3R-MoS2 [R3m], [0001], [11-20] shear strain component = +2.25% / PBE+D3(BJ) (remark: without LO-TO splitting) / highest zone-center phonon: 463 cm-1 [expt.: unstrained MoS2 (P63/mmc): highest zone-centre phonon 470 cm⁻¹ (300 K, infrared reflectivity)]
MoTe2, sheet, in-plane εxx = εyy = +1% / r2SCAN (remark: without LO-TO splitting) / highest zone-center phonon: 291 cm-1
MgSrLi2P2O8 [P-3] / SevenNet-0 (machine-learned potential) (remark: without LO-TO splitting) / highest zone-center phonon: 1052 cm-1
PtFe2MnB2 [Cmm2] / SevenNet-l3i5 (machine-learned potential) (remark: without LO-TO splitting) / highest zone-center phonon: 597 cm-1
Mg2Sr2Li2O5 [P-3m1] / rigid-ion Morse (force field) (remark: without LO-TO splitting) / highest zone-center phonon: 730 cm-1
ordered Ga0.5Al0.5N [P3m1], (0001) plane strained biaxially by +1.5% / PBEsol (remark: without LO-TO splitting) / highest zone-center phonon: 804 cm-1
AgLi5Cl6 [C2/m] / PET-OMAD-S+D3(BJ) (machine-learned potential) (remark: without LO-TO splitting) / highest zone-center phonon: 415 cm-1
Au2Ag [Immm], (001)-plane biaxial strain: -4.5%, cell clamped out of plane / EAM (force field) (remark: without LO-TO splitting) / highest zone-center phonon: 176 cm-1
ordered NiSe0.25Te0.75 [P-6m2] / MACE-MPA-0 (machine-learned potential) (remark: without LO-TO splitting) / highest zone-center phonon: 201 cm-1
MoNb [Cmmm] / MACE-MPA-0 (machine-learned potential) (remark: without LO-TO splitting) / highest zone-center phonon: 225 cm-1
NbHf5CN5 [P3m1] / PET-OMat-S (machine-learned potential) (remark: without LO-TO splitting) / highest zone-center phonon: 615 cm-1
CV2 [P-3m1], +2.25% biaxial strain in the (0001) plane, other dimensions held / GFN1-xTB (tight binding) (remark: without LO-TO splitting) / highest zone-center phonon: 384 cm-1
TiGe [F-43m], on the lattice of SnGe / MS2 (remark: without LO-TO splitting) / highest zone-center phonon: 201 cm-1
Ti2ZrTaSi4 [Pmmm] / PET-MAD-S 1.6 (machine-learned potential) (remark: without LO-TO splitting) / highest zone-center phonon: 399 cm-1
ordered Si0.5Sn0.5 [R-3m] / GFN1-xTB (tight binding) (remark: without LO-TO splitting) / highest zone-center phonon: 399 cm-1
AlCl3, sheet, in-plane εxx = εyy = +1% / PET-MAD-S 1.6+D3(BJ) (machine-learned potential) (remark: without LO-TO splitting) / highest zone-center phonon: 484 cm-1
rock-salt RbBr [Fm-3m], +3% biaxial strain in the (110) plane / PBE (remark: without LO-TO splitting) / highest zone-center phonon: 76 cm-1 [expt.: RbBr (Fm-3m): highest zone-centre phonon 88 cm⁻¹ (film, far-infrared transmission)]
PbSi5N8 [Pm] / MACE-MPA-0 (machine-learned potential) (remark: without LO-TO splitting) / highest zone-center phonon: 922 cm-1
ScKN2I2 [P4/mbm] / optB88-vdW (remark: without LO-TO splitting) / highest zone-center phonon: 1772 cm-1
NiO2, sheet, +3% biaxial strain in its plane / SCAN (remark: without LO-TO splitting) / highest zone-center phonon: 667 cm-1
Ga2AlPAs2 [P3m1], +1.5% biaxial strain in the (11-20) plane / PBEsol (remark: without LO-TO splitting) / highest zone-center phonon: 404 cm-1
Ti2KCP [P4mm], (110) plane strained biaxially by -1.5% / PBEsol (remark: without LO-TO splitting) / highest zone-center phonon: 609 cm-1
AuMnSi [F-43m] / PBE (remark: without LO-TO splitting) / highest zone-center phonon: 224 cm-1
cubic ZrBaO3 / PBE (remark: without LO-TO splitting) / highest zone-center phonon: 468 cm-1 [expt.: highest zone-centre phonon 516 cm⁻¹ (cubic perovskite, single crystal, infrared reflectivity with Kramers-Kronig analysis)]
Heusler InCu2La, uniaxial strain ∥ [111]: -3% / PET-OMat-S (machine-learned potential) (remark: without LO-TO splitting) / highest zone-center phonon: 149 cm-1
ZnSn3O4 [R3m] / LDA (remark: without LO-TO splitting) / highest zone-center phonon: 535 cm-1
ZnSnTe2, sheet, in-plane εxx = εyy = +1.5% / PBE (remark: without LO-TO splitting) / highest zone-center phonon: 189 cm-1
Hg2ZnSTe2 [Imm2] / SevenNet-0 (machine-learned potential) (remark: without LO-TO splitting) / highest zone-center phonon: 215 cm-1
SnSi2Ge3 [I-4m2], (001)-plane biaxial strain: +3%, cell clamped out of plane / PBE (remark: without LO-TO splitting) / highest zone-center phonon: 345 cm-1
SnZrPb2O6 [I4/m] / SevenNet-0 (machine-learned potential) (remark: without LO-TO splitting) / highest zone-center phonon: 729 cm-1
Al3P2As [P3m1] / r2SCAN (remark: without LO-TO splitting) / highest zone-center phonon: 443 cm-1
SnInLi2 [Fm-3m] / SevenNet-l3i5 (machine-learned potential) (remark: without LO-TO splitting) / highest zone-center phonon: 246 cm-1